{"compound": "rhombohedral In3Ga3WO12", "space_group": "R3", "system": "neutral Ga_In, cell size N_atoms = 38", "method": "r²SCAN", "calculated widest gap in the density of states around E_F [eV]": 2.753, "calculated ε(lowest unoccupied) − ε(highest occupied) [eV]": 2.753}
{"compound": "CsLi2BiBr6", "space_group": "R-3", "system": "Na substituting for Li, 1 in 6", "method": "r²SCAN", "calculated widest gap in the density of states around E_F [eV]": 3.826, "calculated ε(lowest unoccupied) − ε(highest occupied) [eV]": 3.826}
{"compound": "Hf2ZrNi4Sb4", "space_group": "I-42m", "method": "mBJ", "calculated widest gap in the density of states around E_F [eV]": 0.637, "calculated ε(lowest unoccupied) − ε(highest occupied) [eV]": 0.637}
{"compound": "monoclinic wolframite ScNbO4", "method": "B3PW91", "calculated widest gap in the density of states around E_F [eV]": 5.425, "calculated ε(lowest unoccupied) − ε(highest occupied) [eV]": 5.425, "measured": "band gap = 4.8 eV (monoclinic wolframite-type, powder, UV-vis diffuse reflectance)"}
{"compound": "scheelite HfGeO4", "system": "Zn_Ge, 1 out of 4", "method": "r2SCAN+rVV10", "calculated widest gap in the density of states around E_F [eV]": 4.468, "calculated ε(lowest unoccupied) − ε(highest occupied) [eV]": 0.000}
{"compound": "Ag2SnSe3", "space_group": "Fdd2", "system": "Cd substituting for Ag (site 1 of 3), 1 in 8", "method": "GGA-PBEsol", "calculated widest gap in the density of states around E_F [eV]": 0.335, "calculated ε(lowest unoccupied) − ε(highest occupied) [eV]": 0.000, "measured": "undoped Ag2SnSe3 (phase not stated): band gap = 0.81 eV (293 K, photoelectric measurements)"}
{"compound": "monoclinic Sr2CuP2O8", "space_group": "C2/m", "system": "Si_P, 1 out of 4", "method": "HSE", "remark": "not the ground state; doubtful", "calculated widest gap in the density of states around E_F [eV]": 2.231}
{"compound": "orthorhombic Al3BP3As", "space_group": "Pmm2", "system": "Sb_As, 1 out of 4", "method": "M06-SX", "calculated widest gap in the density of states around E_F [eV]": 1.118, "calculated ε(lowest unoccupied) − ε(highest occupied) [eV]": 1.118}
{"compound": "trigonal Zr2Pt3S5Se5", "space_group": "P3m1", "system": "I_Se (site 5 of 5), 1 out of 15", "method": "r2SCAN+rVV10", "calculated widest gap in the density of states around E_F [eV]": 0.381, "calculated ε(lowest unoccupied) − ε(highest occupied) [eV]": 0.000}
{"compound": "monoclinic Cu2In2SiS6", "space_group": "Cc", "system": "neutral V_Si, cell size N_atoms = 44", "method": "r2SCAN+rVV10", "calculated widest gap in the density of states around E_F [eV]": 0.802, "calculated ε(lowest unoccupied) − ε(highest occupied) [eV]": 0.000}
{"compound": "K2TeBr4I2", "space_group": "C2/m", "system": "neutral K vacancy, 36-atom cell", "method": "HSE", "calculated widest gap in the density of states around E_F [eV]": 2.345, "calculated ε(lowest unoccupied) − ε(highest occupied) [eV]": 0.000}
{"compound": "Cs2Ag2HfSe4", "space_group": "C222", "system": "neutral Cs vacancy, 36-atom cell", "method": "r2SCAN+D3(BJ)-ATM", "calculated widest gap in the density of states around E_F [eV]": 2.325, "calculated ε(lowest unoccupied) − ε(highest occupied) [eV]": 0.000}
{"compound": "rhombohedral HfZr2S6", "space_group": "R-3", "system": "Sn_Hf, 1 out of 4", "method": "HSE06+D3(BJ)", "calculated widest gap in the density of states around E_F [eV]": 1.454, "calculated ε(lowest unoccupied) − ε(highest occupied) [eV]": 1.454}
{"compound": "RbK2LaBr6", "space_group": "R3", "system": "neutral K interstitial, 40-atom cell", "method": "AM05", "calculated widest gap in the density of states around E_F [eV]": 4.606, "calculated ε(lowest unoccupied) − ε(highest occupied) [eV]": 0.000}
{"compound": "orthorhombic GaAl2As2Sb", "space_group": "Imm2", "system": "neutral V_Al, cell size N_atoms = 30", "method": "r²SCAN", "calculated widest gap in the density of states around E_F [eV]": 1.308, "calculated ε(lowest unoccupied) − ε(highest occupied) [eV]": 0.000}
{"compound": "orthorhombic Cd8STe7", "space_group": "Amm2", "system": "neutral V_Te (site 1 of 4), cell size N_atoms = 32", "method": "HSE", "calculated widest gap in the density of states around E_F [eV]": 1.427, "calculated ε(lowest unoccupied) − ε(highest occupied) [eV]": 1.427}